First-principles data

r²SCAN run on BaAgI3 (C2/m) finished: cell parameter a = 15.18 Å, length of lattice vector b = 10.78 Å, c = 5.094 Å, crystal density = 4.988 g/cm3, average distance from each atom to its closest neighbor = 2.970 Å, ∠(a, c) of the conventional cell = 90.10 degrees
r²SCAN run on γ′-AlPt3, uniaxial strain ε = -0.75% along [111] finished: cell parameter a = 3.885 Å, crystal density = 17.33 g/cm3, average distance from each atom to its closest neighbor = 2.738 Å, shortest Pt nearest-neighbour distance = 2.738 Å, first-shell Pt bond distance (max.) = 2.756 Å, mean transverse strain ε_trans = 0.222 %; vs observed: unstrained AlPt3 (Cu3Au type, Pm-3m): a = 3.876 Å; unstrained AlPt3 (phase not stated): density = 17.453 g/cm³ (X-ray)
r²SCAN run on Au2MgBa (R-3m, rhombohedral) finished: cell parameter a = 4.718 Å, c = 16.79 Å, crystal density = 8.553 g/cm3, average distance from each atom to its closest neighbor = 2.942 Å
r2SCAN+D3(BJ) run on TaSe2 (R-3m), +1% biaxial strain in the (0001) plane finished: cell parameter a = 3.514 Å, c = 19.14 Å, crystal density = 8.247 g/cm3, average distance from each atom to its closest neighbor = 2.596 Å, shortest Se nearest-neighbour distance = 2.596 Å, first-shell Se bond distance (max.) = 2.596 Å; vs observed: unstrained TaSe2 (3R, R-3m): a = 3.428, c = 19.1 Å (phase reported at Ta excess x 0.03-0.25); unstrained TaSe2 (CdCl2 type, R-3m): density = 8.593 g/cm³ (powder, X-ray density)
r²SCAN run on ordered Sn0.25Ge1.75C (P3m1, trigonal), uniaxial strain ε = -0.5% along [11-20] finished: cell parameter a = 3.523 Å, c = 17.83 Å, crystal density = 5.872 g/cm3, average distance from each atom to its closest neighbor = 2.087 Å, shortest Ge nearest-neighbour distance = 1.968 Å, first-shell Ge bond distance (max.) = 2.446 Å
HSE06 run on AlNbO4 (Cmmm), -3% uniaxial strain along [100] finished: cell parameter a = 6.166 Å, length of lattice vector b = 6.485 Å, c = 2.996 Å, crystal density = 5.099 g/cm3, average distance from each atom to its closest neighbor = 1.917 Å, shortest Nb nearest-neighbour distance = 1.913 Å
r2SCAN+rVV10 run on GeSi3C3Sn (Pmm2, orthorhombic) finished: cell parameter a = 3.041 Å, length of lattice vector b = 3.123 Å, c = 12.82 Å, crystal density = 4.250 g/cm3, average distance from each atom to its closest neighbor = 1.981 Å
r²SCAN run on ordered KSe0.5S0.5 (P63mc, hexagonal), +4.5% biaxial strain parallel to (0001) finished: cell parameter a = 5.393 Å, c = 10.74 Å, crystal density = 2.324 g/cm3, average distance from each atom to its closest neighbor = 2.830 Å, shortest S nearest-neighbour distance = 2.291 Å, first-shell S bond distance (max.) = 2.291 Å
GGA-PBEsol run on B2 AgY finished: cell parameter a = 3.581 Å, crystal density = 7.114 g/cm3, average distance from each atom to its closest neighbor = 3.101 Å, mean bond length at the Ag site for 8-fold coordination = 3.101 Å; vs observed: a = 3.62 Å (CsCl type, 298 K)
r²SCAN run on Ga3ZrHf2 (Cmmm, orthorhombic), +0.75% biaxial strain parallel to (001) finished: cell parameter a = 4.278 Å, length of lattice vector b = 12.87 Å, c = 4.011 Å, crystal density = 9.888 g/cm3, average distance from each atom to its closest neighbor = 2.920 Å, shortest Zr nearest-neighbour distance = 2.932 Å
r²SCAN run on PbSi3C3Sn (Pm), -2% biaxial strain in the (001) plane finished: cell parameter a = 6.044 Å, length of lattice vector b = 3.158 Å, c = 6.525 Å, crystal density = 5.951 g/cm3, average distance from each atom to its closest neighbor = 1.974 Å, shortest Sn nearest-neighbour distance = 2.224 Å
r²SCAN run on ordered ZnS0.25Te0.75 (I-42m, tetragonal) finished: cell parameter a = 5.938 Å, c = 11.83 Å, crystal density = 5.387 g/cm3, average distance from each atom to its closest neighbor = 2.472 Å, mean bond length at the Zn site for 4-fold coordination = 2.573 Å
r²SCAN run on In2Al5P3As4 (R3m) finished: cell parameter a = 4.040 Å, c = 69.32 Å, crystal density = 3.849 g/cm3, average distance from each atom to its closest neighbor = 2.444 Å, shortest Al nearest-neighbour distance = 2.357 Å, first-shell Al bond distance (max.) = 2.470 Å
r²SCAN run on NaAgCdPbO4 (I-4) finished: cell parameter a = 4.995 Å, c = 10.76 Å, crystal density = 6.364 g/cm3, average distance from each atom to its closest neighbor = 2.154 Å
r²SCAN run on GaGeSb (R-3m, rhombohedral) finished: cell parameter a = 4.222 Å, c = 31.40 Å, crystal density = 5.428 g/cm3, average distance from each atom to its closest neighbor = 2.541 Å
GGA-PBEsol run on AlGa2AsSb2 (I-4m2, tetragonal) finished: cell parameter a = 5.331 Å, c = 9.002 Å, crystal density = 6.293 g/cm3, average distance from each atom to its closest neighbor = 2.744 Å
r²SCAN run on Al2BP2As (I-4m2, tetragonal), -0.8% biaxial strain parallel to (001) finished: cell parameter a = 3.625 Å, c = 16.33 Å, crystal density = 3.120 g/cm3, average distance from each atom to its closest neighbor = 2.228 Å, shortest Al nearest-neighbour distance = 2.332 Å, first-shell Al bond distance (max.) = 2.376 Å
r2SCAN+rVV10 run on 1T-CrS2 finished: cell parameter a = 3.350 Å, c = 5.318 Å, crystal density = 3.729 g/cm3, average distance from each atom to its closest neighbor = 2.351 Å, mean bond length at the Cr site for 6-fold coordination = 2.351 Å
r²SCAN run on IrNiRu2Sr2As4 (C222, orthorhombic) finished: cell parameter a = 5.715 Å, length of lattice vector b = 12.05 Å, c = 5.721 Å, crystal density = 7.824 g/cm3, average distance from each atom to its closest neighbor = 2.575 Å, shortest Ru nearest-neighbour distance = 2.411 Å
r²SCAN run on Pd2CaAs2 (I4/mmm, tetragonal) finished: cell parameter a = 4.302 Å, c = 10.25 Å, crystal density = 7.051 g/cm3, average distance from each atom to its closest neighbor = 2.651 Å; vs observed: a = 4.299, c = 10.102 Å
r²SCAN run on MnP-type NiSi, -1% biaxial strain parallel to (100) finished: cell parameter a = 5.176 Å, length of lattice vector b = 3.289 Å, c = 5.523 Å, crystal density = 6.129 g/cm3, average distance from each atom to its closest neighbor = 2.261 Å, shortest Si nearest-neighbour distance = 2.261 Å; vs observed: NiSi (Pnma): a = 5.15, b = 3.35, c = 5.6 Å (powder, X-ray diffraction, on the paper's own axes); unstrained NiSi (Pnma): density = 5.99 g/cm³
r²SCAN run on AlAgSe2 (P-4m2, tetragonal) finished: cell parameter a = 3.938 Å, c = 6.329 Å, crystal density = 4.953 g/cm3, average distance from each atom to its closest neighbor = 2.471 Å, shortest Al nearest-neighbour distance = 2.412 Å, first-shell Al bond distance (max.) = 2.412 Å; vs observed: AlAgSe2 (chalcopyrite, I-42d): density = 5.07 g/cm³ (X-ray)
HSE06 run on SnIn2ZnP4 (I-42m, tetragonal) finished: cell parameter a = 5.785 Å, c = 11.59 Å, crystal density = 4.605 g/cm3, average distance from each atom to its closest neighbor = 2.462 Å, mean bond length at the In site for 4-fold coordination = 2.545 Å
r²SCAN run on Zn2NiRh (I4/mmm, tetragonal) finished: cell parameter a = 4.134 Å, c = 5.846 Å, crystal density = 9.718 g/cm3, average distance from each atom to its closest neighbor = 2.531 Å, mean bond length at the Rh site for 8-fold coordination = 2.532 Å